Computed values

KTlCdSnTe4 (I222) by HSE06 -> volume 34.5 Å³ per atom
Al₃InP₂As₂ (No. 160), (112̄0) slab, film 8.0 angstroms in thickness by PBEsol -> electron affinity 4.27 eV
TiCu₂Rb₂Te₄ (No. 21), cadmium on the copper site (site 2 of 2), site fraction 1/8 by r²SCAN -> net spin moment of the cell 1 μB, largest spin moment on one atom 0.503 μB
AlIn₃N₃As (No. 6), neutral antisite indium on the aluminum sublattice, 32-atom host supercell, chemical potentials taken from the elemental phases by MACE-MPA-0 (machine-learned potential) (remark: doubtful: it relaxed to a cell whose proportions differ from the given one's by over 8%) -> formation energy 2.10 eV
CoRh (No. 141), (110) slab, film 7.7 angstroms in thickness by HSE06 -> net magnetic moment 1.66 μB per atom
Zn₅Hg₃Te₈ (No. 8), neutral mercury vacancy (site 2 of 2), supercell size: 32 atoms by HSE06 -> calculated widest gap near the Fermi level 1.108 eV, calculated gap between filled and empty levels 0.000 eV
Ga₂AgSc₂ (No. 127), (100) slab, film 6.7 angstroms in thickness by optB88-vdW -> density of states within about 0.2 eV of the Fermi level 1.171 states/eV per atom
Ni₇Pt₄Fe₅ (No. 47), aluminum on the iron site (site 2 of 3), 20% Al doping by LDA -> density of states within about 0.4 eV of the Fermi level 0.994 states/eV per atom, spin polarisation near the Fermi level -46.77 %, net spin moment of the cell 16.44 μB, largest spin moment on one atom 2.920 μB
Bi₂RuSc₆ (No. 189) by r2SCAN+SOC -> density of states within about 0.4 eV of the Fermi level 0.931 states/eV per atom
La2Co2PbGe3Si2 (C2) by r²SCAN -> mean distance from Ge to its 2 nearest neighbours 2.373 Å, mean distance from Pb to its 2 nearest neighbours 2.574 Å
Sc₅Sb₄S (No. 139), (110) slab, film 11.4 angstroms in thickness by SOGGA (remark: doubtful: it includes the strain energy of another functional's geometry) -> surface energy 0.60 J/m²
WTaN (No. 129) by HISS -> calculated band gap 0.00 eV
Mo₅Ti₃ (No. 12) by PBEsol -> elastic Debye temperature 366.2 K
NbTaCs₆Po₈ (No. 215) by r²SCAN -> density 5.505 g/cm³, mean distance to the nearest neighbour 3.132 Å, lattice constant a 9.388 Å, mean distance from Ta to its 4 nearest neighbours 2.709 Å, mean distance from Nb to its 4 nearest neighbours 2.714 Å
SnZn₅Ca₆ (No. 71), (100) slab, film 7.7 angstroms in thickness by HSE06 -> density of states within about 0.2 eV of the Fermi level 0.596 states/eV per atom
W₃Ti₂N₅ (No. 187) by HSE06 -> density of states within about 0.4 eV of the Fermi level 0.211 states/eV per atom
Sn₄InPd₃La₂ (No. 115), neutral palladium vacancy (5-fold site), 30-atom host supercell, chemical potentials taken from the elemental phases by r2SCAN+SOC (remark: doubtful: it includes the strain energy of another functional's geometry) -> formation energy 1.46 eV
CuMo₂Ti₃ (No. 123), neutral titanium vacancy (next to 8 Mo and 6 Ti), 24-atom host supercell, chemical potentials taken from the elemental phases by r²SCAN -> formation energy 4.15 eV
Mg2CdHgSe4 (I-42m) by PBEsol -> shear modulus (Hill average) 14.67 GPa, Young's modulus (Hill average) 40.02 GPa, elastic constant C11 61.78 GPa, elastic constant C12 44.48 GPa
BaSr3Pd (I4mm), (100) surface, 12.1 Å film by HSE06 (remark: doubtful: it includes the strain energy of another functional's geometry) -> surface energy 0.36 J/m²
Au₅Sc (No. 12) by PET-MAD-S 1.6 (machine-learned potential) (remark: without LO-TO splitting) -> highest zone-center phonon frequency 205 cm⁻¹
NiWO4 (P2/c), Bi substituting for Ni, 1 in 4 by optPBE-vdW (remark: not the ground state) -> calculated widest gap near the Fermi level 0.678 eV, calculated gap between filled and empty levels 0.000 eV [experiment: NiWO4 (P2/c): optical gap 3.0 eV (from a Tauc plot that assumes an indirect gap, at room temperature, by optical absorption, on a platelet of compacted powder)]
Mg₂Cd₂STe₃ (No. 8) by r²SCAN -> lattice constant a 7.734 Å, lattice constant b 4.468 Å, lattice constant c 14.65 Å, density 4.516 g/cm³, mean distance to the nearest neighbour 2.703 Å, mean distance from Mg to its 4 nearest neighbours 2.721 Å
Pt₄Ir₃CoSi₄ (No. 121) by SOGGA11 -> volume 14.6 Å³ per atom
Mo₂NbN₃ (No. 182) by HSE12 -> calculated band gap 0.00 eV
Pt₃Ir (No. 129), (100) slab, film 6.9 angstroms in thickness by r²SCAN (remark: doubtful: it includes the strain energy of another functional's geometry) -> surface energy 2.25 J/m²
NiCo₂Ru (No. 160) by HSE06 -> calculated band gap 0.00 eV
Cu₂NiRu (No. 160), (112̄0) slab, film 6.4 angstroms in thickness by PBEsol -> surface energy 2.41 J/m²
Al₄CoRh₂Ir (No. 166) by SevenNet-0 (machine-learned potential) -> lowest optical phonon at the zone centre (negative if imaginary) 88.39 cm⁻¹
FeSi-type RuSi, tellurium on the ruthenium site, site fraction 1/16 by HSE06 (remark: doubtful) -> net spin moment of the cell 0.250 μB, largest spin moment on one atom 0.110 μB
CaAg2Ge2 (Fmmm) by LAK -> density of states within about 0.4 eV of the Fermi level 0.299 states/eV per atom
SrCa5S6 (C2/m), (010) surface, 12.1 Å film by HSE06 -> calculated smallest direct gap 3.199 eV